Calculated properties

compound	symmetry	functional	remark	result	expt.
cubic Laves phase NbCr$_{2}$	-	HSE06+D3	-	formation energy 0.61 eV atom⁻¹	formation enthalpy = -5 kcal/mol, or -0.0723 eV/atom (298 K)
NiSO$_{4}$·H$_{2}$O	#15	rev-vdW-DF2	-	average volume per atom 9.5 Å³/atom	volume = 9.49 Å³/atom (113 K, diffraction)
H$_{3}$PO$_{4}$	#14	r2SCAN+D3	-	unit-cell edge length a 5.661 angstrom; cell length b 4.758 angstrom; unit-cell edge length c 11.397 angstrom; β angle 94.84 °	-
melilite-type Sr$_{2}$CdGe$_{2}$OS$_{6}$	-	r2SCAN	-	unit-cell edge length c 6.242 angstrom	c = 6.208 Å (single crystal, 296 K, single-crystal X-ray diffraction)
beta-SrCN$_{2}$	-	LDA	-	theoretical lowest direct bandgap 4.05 eV	-
Ni3(BO3)2	Pnnm	revPBE	of the electrons alone, at long wavelengths	refractive index 2.47; birefringence magnitude 0.126	-
Re$_{3}$B	#63	r2SCAN	-	average volume per atom 12.3 Å³/atom	volume = 12.21 Å³/atom (diffraction)
CoP$_{3}$ skutterudite	-	revTPSS	-	C33 337 GPa; C44 116 GPa; C66 116 GPa	-